Formula & Space group & Case & experiment & Method & Remark & Result \\
\hline
D024 HfPt3 & - & - & - & r²SCAN & - & shear modulus 113.5 GPa; elastic modulus (E) 296 GPa \\
monoclinic radium azide & C2/m, monoclinic & - & - & r²SCAN & - & B 15 GPa; shear modulus 12 GPa; elastic modulus (E) 29 GPa \\
tetragonal KAuSn2 intermetallic & I-42m, tetragonal & - & - & r²SCAN+rVV10 & - & ΔHf -0.23 eV/atom \\
NbMnBe & Imma & double counting: fixed, kelvin: 600 & - & PBEsol+DMFT at 600 K with a fixed double counting, paramagnetic & - & PM-state E_gap (DMFT) 0.0 eV; DMFT mass enhancement 1.4; Sommerfeld parameter γ per f.u. in dynamical mean-field theory (DMFT) 8.6 mJ/(mol K²); largest dynamically screened local magnetic moment along a single axis in the paramagnetic phase (DMFT) 0.5 Bohr magnetons; largest unscreened (instantaneous) local moment along one axis within DMFT 2.13 Bohr magnetons \\
cubic cobalt monoboride & P213, cubic & - & - & r²SCAN & the magnetic order is undecided & net magnetization 0.12 μB per atom \\
rhombohedral lithium molybdenum oxide (Li4Mo3O8) & R3m, rhombohedral & - & - & r²SCAN & - & volumetric mass density 5.26 g/cm3; formation energy with respect to competing phases -14 meV per atom; cohesive energy Ec 5.28 eV/atom \\
monoclinic Cu2S3Si & Cc, monoclinic & - & band gap = 2.56 eV (powder) & GGA-PBE & - & calculated band-gap energy 1.05 eV \\
tetragonal cerium cobalt silicide (CeCoSi) & P4/nmm, tetragonal & - & - & r²SCAN & - & ΔHf -0.64 eV/atom \\
Li2VCl4 & Imma & - & - & GGA-PBE & - & net magnetization 0.00 μB per atom \\
monoclinic yttrium titanium tantalum oxide & Cm, monoclinic & - & - & r²SCAN & - & shear modulus 68 GPa; elastic modulus (E) 176 GPa \\
hexagonal magnesium boronitride & - & - & - & HSE06, on the structure from r²SCAN, of the electrons alone, at long wavelengths & - & HSE06 refractive index 1.926; birefringence at the HSE06 level 0.213 \\
K3NaFeCl6 & C2 & - & - & r²SCAN+U+rVV10 & - & maximum on-site magnetic moment 3.50 Bohr magnetons; μ_0M_s 0.00 T; ferromagnetic stabilization energy relative to the lowest competing magnetic order -10 meV per magnetic atom \\